Computed values

- tetragonal Ta<sub>4</sub>RuFe<sub>3</sub> in #123: DFT-PBEsol near-Fermi-level density of states (DOS, window half-width ≈ 0.2 eV) 0.760 states/eV per atom, DOS spin polarization near E<sub>F</sub> 54.57 %, G<sub>H</sub> 74.05 GPa, VRH Young's modulus 201.9 GPa, C<sub>11</sub> 342.2 GPa, C<sub>12</sub> 189.4 GPa
- TaPd2Cu in I4/mmm: DFT (LDA) near-Fermi-level density of states (DOS, window half-width ≈ 0.2 eV) 0.506 states/eV per atom, average Fermi velocity 2.815 10⁵ m/s
- UPSe in P4/nmm: PBEsol+U near-Fermi-level density of states (DOS, window half-width ≈ 0.2 eV) 0.366 states/eV per atom, DOS spin polarization near E<sub>F</sub> 36.33 %, maximum atom-resolved spin moment 2.124 μ_B [experiment: ordered moment 1.35 μB (for U, 4 K, neutron powder diffraction)]
- orthorhombic ordered WSi<sub>1.5</sub>Ge<sub>0.5</sub> in #38, [100] axis strained uniaxially by +2.4%: DFT-PBEsol near-Fermi-level density of states (DOS, window half-width ≈ 0.2 eV) 0.112 states/eV per atom, E(ε) − E(0) 10.46 meV/atom, axial stress under uniaxial loading (tensile positive) 9.923 GPa
- triclinic Pb<sub>5</sub>GeO<sub>8</sub> in #2, +1% (001) biaxial strain: r²SCAN+rVV10 longest center-to-vertex distance in the Pb coordination polyhedron 2.503 angstrom, strain perpendicular to the (001) plane -1.098 %
- C13H10N4O5 in C2, -1.5% biaxial strain in the (010) plane: rVV10 volume 9.4 Å^3/atom [experiment: unstrained C13H10N4O5 (C2): volume 9.89 Å³/atom (120 K, diffraction)]
- tetragonal ordered Ti<sub>0.8</sub>Zr<sub>0.2</sub>Fe in #123: DFT-PBEsol (remark: without LO-TO splitting) highest optical phonon frequency at Γ 384 1/cm
- tetragonal Mg<sub>2</sub>Hf<sub>2</sub>Zr in #139: DFT (r2SCAN) mass density 7.405 g/cm^3, average nearest-neighbour interatomic distance 3.138 angstrom, lattice constant a 3.159 angstrom, lattice parameter c 22.33 angstrom, Zr-site bond length averaged over the 12 nearest neighbours 3.150 angstrom
- tetragonal Hg<sub>2</sub>Zn<sub>5</sub>Se<sub>7</sub> in #119: DFT (r2SCAN) volume 24.5 Å^3/atom
- tetragonal NaCu<sub>2</sub>InTiSe<sub>4</sub> in #111: AK13 electron effective mass 1.87 m₀
- rhombohedral ScMn<sub>3</sub>S<sub>4</sub> in #166: SevenNet-l3i5 (machine-learned potential) volume 16.9 Å^3/atom
- orthorhombic Cu<sub>3</sub>ZnAl<sub>2</sub> in #71: DFT (r2SCAN) calculated band gap 0.00 eV
- δ-GaSe in P63mc: DFT (LDA) calculated band gap 0.82 eV [experiment: GaSe (P63mc): band gap 3.0 eV (film, 2 layers, 77 K, scanning tunnelling spectroscopy)]
- tetragonal Na<sub>2</sub>MgGeS<sub>4</sub> in #121: hybrid DFT (HSE06) calculated band gap 3.79 eV
- Na2HgSnSSe3 in Cm: PET-OMAD-S (machine-learned potential) volume 26.7 Å^3/atom
- Rb2AgCuTe2 in #187: hybrid DFT (HSE06) calculated band gap 1.26 eV
- monoclinic TiCr<sub>2</sub>S<sub>6</sub> in #12, [010] axis strained uniaxially by +1.5%: r²SCAN+rVV10 volume 18.0 Å^3/atom
- Cu2CdSiS2Se2 in C2: hybrid DFT (HSE06) electron effective mass 0.18 m₀
- orthorhombic Ce<sub>4</sub>PdPtN<sub>4</sub> in #65: DFT (r2SCAN) heat of formation -1.49 eV atom⁻¹
- Ni2Pd2SbAs in P4mm: SevenNet-l3i5 (machine-learned potential) volume 15.4 Å^3/atom
- cubic BaSrHgGe in #216, lattice fixed to that of BaSrHgSn: sX-LDA (remark: doubtful: the gap is so narrow that the bands may be crossed or inverted) calculated direct gap E<sub>g</sub>,dir 0.467 eV
- monoclinic Mg<sub>2</sub>MnIBr<sub>5</sub> in #8, (001)-layered antiferromagnetic order: r²SCAN+rVV10 volume 28.0 Å^3/atom
- Cs2US4 in #139: DFT-PBEsol (remark: without LO-TO splitting) highest optical phonon frequency at Γ 354 1/cm
- Zr3Nb3N4O6 in Amm2: hybrid DFT (HSE06) (remark: doubtful: the average over energy may be far from the value at the Fermi level itself, and can even change the other way) near-Fermi-level density of states (DOS, window half-width ≈ 0.4 eV) 0.149 states/eV per atom
- titanite-type CaGe<sub>2</sub>O<sub>5</sub> in #15, +2.4% (100) biaxial strain: r²SCAN0 calculated band gap 5.20 eV
- hcp titanium: DFT-PBEsol average Fermi velocity 2.539 10⁵ m/s
- monoclinic C<sub>2</sub>H<sub>8</sub>MgN<sub>2</sub>O<sub>4</sub>Se<sub>2</sub> in #14, 8 GPa: PET-OMat-S+D3(BJ) (machine-learned potential) volume 9.4 Å^3/atom
- Mg2TiHg in P4/mmm: MACE-MPA-0 (machine-learned potential) G<sub>H</sub> 36.72 GPa, VRH Young's modulus 93.21 GPa, C<sub>11</sub> 92.37 GPa, C<sub>12</sub> 57.95 GPa, C<sub>13</sub> 51.79 GPa, C<sub>33</sub> 97.61 GPa
- rhombohedral Sn<sub>5</sub>S<sub>2</sub>Se<sub>2</sub>Te in #160: PET-OMat-S (machine-learned potential) C<sub>11</sub> 67.95 GPa, C<sub>12</sub> 23.76 GPa, C<sub>13</sub> 26.41 GPa, C<sub>33</sub> 31.70 GPa, C<sub>44</sub> -8.25 GPa
- rhombohedral Cs<sub>4</sub>CrSiBr<sub>12</sub> in #166: TM total magnetic moment per atom 0.13 μB/atom
- trigonal MnCu<sub>4</sub>In<sub>3</sub> in #156: DFT (r2SCAN) volume 17.1 Å^3/atom
- orthorhombic BaScAgTe<sub>3</sub> in #63: DFT (r2SCAN) elastic-constant Debye temperature T<sub>D</sub> 198.6 K